Task: estimate the GGA-PBEsol result for Ru2CuAl6 intermetallic (C2/m) (shear strain of +4.5% between the [010] and [100] directions) (remark: doubtful).
Answer: shear stress 5.967 GPa

Q: What does GGA-PBE give for CdZn3S2Se2 (P3m1) (biaxially strained by -3.6% in the (0001) plane, cell otherwise fixed) (remark: doubtful)?
A: The static permittivity is 9.9.

Q: What does GGA-PBE give for InGaN2 (P-4m2)?
A: The elastic Debye temperature is 463.4 K.

Task: estimate the r²SCAN result for Hf3Si3N8 (Pm) (remark: doubtful).
Answer: mean electron mass 0.69 electron masses

Q: What does MACE-MPA-0 (machine-learned potential) give for Ni2GeNb (Pmmn)?
A: The lowest optical phonon at the zone centre (negative if imaginary) is 71.19 cm⁻¹.

In experiments on CuS2 (P21) at ambient pressure, the volume is 15.46 Å³/atom (293 K, diffraction).
Q: What does DFT-LDA give for CuS2 (copper disulfide) (Cmcm) (at p = 20 GPa)?
A: The volume is 12.6 Å³ per atom.

Q: What does EAM (force field) give for AgCu2Al intermetallic (Fm-3m)?
A: The lowest optical phonon at the zone centre (negative if imaginary) is 143.4 cm⁻¹.

Measurements on unstrained AlCu (body-centered orthorhombic) find a band gap of 0 eV (metallic, no gap).
Q: What does GGA-PBEsol give for AlCu (Cmmm) (on the lattice of CoCu)?
A: The computed band gap is 0.00 eV.